wurtzite-stannite copper zinc tin sulphide by CAM-B3LYP -> calculated smallest direct gap 4.181 eV
Te2SeSO8 [No. 8], under uniaxial strain of -1.6% in the [100] direction by DD-r2SCANH -> calculated smallest direct gap 5.297 eV
Sn2SeTe [No. 31] by HSE -> calculated smallest direct gap 1.181 eV
Li5HCl4 [No. 139] by GW (G0W0 from r2SCAN) -> calculated smallest direct gap 7.380 eV
tetradymite-type Bi2Se2Te by EV93 -> calculated smallest direct gap 1.042 eV; vs expt.: Bi2Se2Te (alloy, R-3m): band gap = 0.25 eV (ARPES at 10-80 K)
pyrite-type GeN2, +1% biaxial strain in (001), no Poisson relaxation by GW (G0W0 from PBEsol) -> calculated smallest direct gap 3.901 eV
Ba2Al3GaO8 [No. 143] by HSE -> calculated smallest direct gap 5.578 eV
Mg4ZrTiO8 [No. 2] by HSE -> calculated smallest direct gap 4.692 eV
W2AlInS8 [Cm] by r²SCAN -> calculated smallest direct gap 0.648 eV
Bi2AlS4Cl [C2/m], at 1.5 GPa by HSE -> calculated smallest direct gap 2.679 eV
Ge2SeTe, sheet by N12-SX (remark: doubtful: it relaxed to a cell whose proportions differ from the given one's by over 8%) -> calculated smallest direct gap 1.299 eV
C6H6N2O4S [No. 9] by revM06 -> calculated smallest direct gap 5.733 eV
C12H12N2Te2 [No. 2], at 2 gigapascals by HSE06+D3 -> calculated smallest direct gap 2.067 eV
Ga3AlN4 [P3m1], -0.8% uniaxial strain along [0001] by r²SCAN -> calculated smallest direct gap 2.790 eV; vs expt.: Ga3AlN4 (alloy, P63mc): band gap = 3.95 eV (film, 106 nm, 300 K, spectroscopic ellipsometry)
SrPbSCl2 [No. 10] by rVV10 -> calculated smallest direct gap 2.241 eV
Li2BaAsP [No. 107] by HSE -> calculated smallest direct gap 1.045 eV